Simulation summary

hexagonal InMgY in P-62m by phonons alone in r2SCAN, at 300 K -> electronic mean free path ℓ at T = 300 K 25.65 nm, resistivity due to phonon scattering at 300 K, calculated with the r2SCAN functional and any correction for spin-orbit interaction 36.18 μΩ cm
tetragonal CdP4Si2Zn in I-4 by r²SCAN -> bulk modulus B_0 88 GPa
tetragonal BeCu2GeS4 in I-42m by r2SCANh (remark: without LO-TO splitting) -> top zone-centre optical mode 554 cm-1
tetragonal AlCaO4Y in I4mm, (0 0 1) surface by r²SCAN (remark: may be polar) -> E_surf 1.59 J/m2
orthorhombic Ca3CdO4 in Cmmm by r2SCANh -> formation enthalpy -2.73 eV per atom
inverse perovskite Ca3NTl by r²SCAN -> formation enthalpy -0.77 eV per atom
monoclinic AlNbO4 in C2/m, temperature: 300, grain: 20, mass of: Al, mass: 93.0 by Boltzmann equation in the hybrid HSE06, with Al's mass set to 93 -> average lattice thermal conductivity at 300 K from the Boltzmann transport equation (HSE06, mass of one element changed) 14.37 W/m-K, κ_L along the highest-κ_L direction with one element's mass modified (BTE, HSE06, 300 K) 16.73 W/m-K, lattice thermal conductivity along the least conductive direction at 300 K (BTE, HSE06, atomic mass of one element changed) 12.33 W/m-K, HSE06 BTE anisotropy factor of κ_lat (max/min over directions) at T = 300 K with the mass of one atomic species changed 1.36, isotopically pure κ_lat at 300 K (orientational average, phonon BTE, HSE06, mass substitution on one element) 14.38 W/m-K, phonon ⟨Γ/ω⟩ at 300 K (HSE06, BTE, modified mass for one element) 1.39 %
orthorhombic CoGaMn2 in Imm2 by r²SCAN (remark: the magnetic order is undecided) -> maximum local moment m_max 3.53 Bohr magnetons, μ_0M 0.00 T, absolute DOS spin polarization at E_F 0.00 %, ferromagnetic stabilization energy relative to the lowest competing magnetic order -98 meV per magnetic atom; vs experiment: CoGaMn2 (F-43m): saturation moment per atom 0.5125 μB (polycrystal, 5 K, SQUID VSM magnetisation)
orthorhombic AgBaBiSe3 in Cmcm by r2SCAN+rVV10 -> net magnetization 0.00 μB/atom
hexagonal AlGd3S7Zn in P63 by HSE06 -> calculated energy gap 3.23 eV
tetragonal LiSbZr in P4/nmm by r2SCAN+D4 -> largest principal value of the plasma frequency tensor 3.13 eV, resistivity–MFP product 29.7 10⁻¹⁶ Ω m², resistivity × electron MFP, best axis 23.1 10⁻¹⁶ Ω m², ρλ figure of merit along the least favorable axis 34.7 10⁻¹⁶ Ω m²
monoclinic Li2MnO8P2V in P21/m by r²SCAN -> volume per atom 10.5 Å^3/atom
orthorhombic Au2Ga3Pd in Pmc21 by r²SCAN -> volume per atom 16.8 Å^3/atom
NaAg4Ga2 in I4/mmm, (112) surface by r²SCAN -> E_surf 0.71 J/m2
La4Te3 in I-43d by r2SCAN+rVV10 -> formation enthalpy -1.55 eV per atom
monoclinic AuCa2O6Ta in P21/m, (1 2 -1) surface by r²SCAN -> E_vac − E_VBM 6.74 eV
rhombohedral CN3Zr4 in R-3m by r²SCAN -> formation enthalpy -1.73 eV per atom
triclinic Ba10Bi7Nb3O30 in P-1 by r2SCAN+rVV10 -> bulk modulus B_0 131 GPa
Nb4Fe2N in Fd-3m by r2SCAN, with independent particles -> extinction coefficient k of the film at 193 nm 2.39, real part of the film's complex refractive index at 193 nm 1.39, thickness for OD 3 at 193 nm 46 nm
hexagonal MoN2Zn in P63mc by r2SCANh -> calculated energy gap 0.56 eV
K2Sr2Si2O7 in P-31m by r²SCAN -> volume per atom 14.9 Å^3/atom
Sc3AuO in I4/mcm by HSE06 -> calculated energy gap 0.00 eV
CHf2S MAX phase by r²SCAN -> ρ_ph(300 K) along the best-conducting direction (r2SCAN) 11.81 μΩ cm
orthorhombic InLaO in Cmcm by HSE06 -> density ρ 6.24 g/cc, E_hull (compound itself excluded from the hull) 111 meV per atom
Sc2Ni3Be in R-3m by r²SCAN -> volume per atom 13.1 Å^3/atom
Mg3Te2Se in Cc by phonons at Γ and the response to a field (r2SCAN+rVV10) -> ε_s (AMSET input) 7.1, effective polar optical phonon energy 38 meV
Ca3N2 in Ia-3 by r2SCAN+rVV10 -> bulk modulus B_0 74 GPa
SrTa2Ir2 in I4/mmm by r²SCAN -> formation enthalpy -0.55 eV per atom
tetragonal BHf5N4 in I4/m by r²SCAN -> superconducting gap variation over the Fermi surface (r2SCAN) 48 %, clean-limit coherence length (r2SCAN) 374 nm, London magnetic penetration depth of the defect-free crystal from r2SCAN 39 nm, λ⟨ω²⟩ (r2SCAN) 949 meV², ω_log (r2SCAN) 29.2 meV, clean-limit depairing current density 17.7 MA/cm²
orthorhombic CP2Sc4 in Pbam by r²SCAN -> density ρ 3.36 g/cc, E_hull (compound itself excluded from the hull) 13 meV per atom, cohesion energy 5.58 eV per atom, density of states at the Fermi energy 0.58 per eV per atom
monoclinic GeMg2N4Sn in Pc, temperature: 300, bands: hse06, carriers: electrons, doping: 19 by strained cells' stresses (r2SCAN) -> AMSET input longitudinal modulus 250 GPa
alpha-O5TiY2, (2 1 0) surface by r²SCAN -> E_vac − E_VBM 6.58 eV